Relaxed structures from a DFT study of Pd on Hf's site in HfO2 (P21/c)

They can include metastable forms and reference structures, such as a clean host or a free molecule. Learned potentials proposed many of the starting structures, and made any amorphous part.

A periodic cell (Hf23O48Pd, charge -4), relaxed in r2SCAN with forces of up to 0.13 eV/Å left:
72
Lattice="5.9776 -5.1817 -5.2301 5.9776 5.1817 -5.2301 3.3847 0 10.4407" pbc="T T T"
O 8.409 0.78 -7.018
Hf 10.251 -0.21 -6.799
Hf 7.317 2.373 -6.328
Hf 7.293 -2.876 -6.222
O 9.023 -1.667 -6.021
O 10.886 1.194 -5.283
O 6.072 3.73 -5.274
O 11.38 -1.262 -5.084
O 6.226 -1.247 -5.099
O 8.052 -3.296 -4.394
O 8.049 1.725 -4.44
Hf 9.748 -2.34 -4.17
Hf 4.691 -2.442 -4.089
Hf 9.812 2.777 -4.139
Hf 6.866 0.212 -3.724
Hf 12.001 0.219 -3.673
O 8.615 -0.82 -3.408
O 5.324 1.264 -2.77
O 10.401 1.335 -2.713
O 5.104 -3.741 -2.578
O 5.848 -1.312 -2.499
O 10.892 -1.316 -2.486
O 5.627 3.696 -2.438
O 2.648 1.028 -1.97
O 7.626 0.89 -1.81
O 12.699 0.874 -1.794
O 7.642 -4.281 -1.587
Hf 4.206 -0.222 -1.552
Hf 9.319 -0.213 -1.513
Hf 14.511 -0.179 -1.477
Hf 6.414 -2.859 -1.12
Hf 6.42 2.374 -1.101
O 3.177 -1.894 -0.929
O 8.147 -1.698 -0.794
O 8.126 3.448 -0.763
O 4.884 1.261 -0.138
O 9.96 1.267 -0.118
O 5.358 -1.245 0.112
O 10.454 -1.241 0.122
Pd 1.633 -0.085 0.293
O 7.18 1.723 0.824
O 12.234 1.759 0.84
O 7.149 -3.398 0.893
Hf 8.899 -2.382 1.086
Hf 8.896 2.825 1.086
Hf 5.997 0.207 1.526
Hf 11.106 0.216 1.536
O 12.799 -0.865 1.766
O 7.746 -0.84 1.787
O 7.749 4.328 1.835
O 2.75 -1.038 1.94
O 9.58 -3.895 2.451
O 4.442 1.334 2.476
O 9.529 1.349 2.487
O 5.075 -1.35 2.726
O 9.996 -1.373 2.725
O 10.103 3.847 2.667
O 6.774 0.908 3.385
Hf 3.255 -0.207 3.66
Hf 8.467 -0.24 3.708
Hf 5.588 -2.783 4.147
Hf 5.582 2.378 4.119
O 7.192 3.536 4.422
O 7.222 -1.623 4.451
O 8.83 -3.697 4.945
O 9.116 1.199 5.092
O 4.032 1.289 5.11
O 4.457 -1.238 5.314
O 6.359 1.694 5.949
Hf 8.032 2.826 6.314
Hf 5.168 0.229 6.709
O 6.869 -0.873 7.018
